Calculated properties

Compound & Space group & observed & Method & Formation energy [eV per atom] \\
\hline
MnPO4·6H2O & P1 & - & DFT (r2SCAN) & -1.3 \\
CGeTa$_3$ & Pnma, orthorhombic & - & DFT (r2SCAN) & -0.5 \\
IrPd$_2$Sb & F$\bar{4}$3m, cubic & - & DFT (r2SCAN) & -0.1 \\
CdCl$_2$HgO & P3m1, trigonal & - & rev-vdW-DF2 & -0.8 \\
BeN$_3$YZr & Cmcm, orthorhombic & - & DFT (r2SCAN) & -1.6 \\
α-KNO$_3$ & Pnma, orthorhombic & formation enthalpy = -494.63 kJ/mol (298.15 K) & DFT (PBE) & -1.0 \\
CuSbTe$_2$Ti & P$\bar{3}$m1, trigonal & - & r²SCAN+D4 & -0.4 \\
Be$_2$Ca$_2$N$_4$Zr & P$\bar{1}$, triclinic & - & DFT (r2SCAN) & -1.4 \\
BC$_2$NaO$_6$ & C2, monoclinic & - & DFT (r2SCAN) & -1.8 \\
Au$_9$K$_5$ & R3m, rhombohedral & - & DFT (r2SCAN) & -0.3 \\
Br$_3$Y & P6$_3$/mmc, hexagonal & Br3Y (R-3): formation enthalpy = -845.6 kJ/mol, or -2.191 eV/atom (298 K, solution calorimetry in 4 N HX) & r²SCAN+D4 & -2.1 \\
Gd$_2$Mg$_2$Sr & I4/mmm, tetragonal & - & DFT (PBE) & 0.0 \\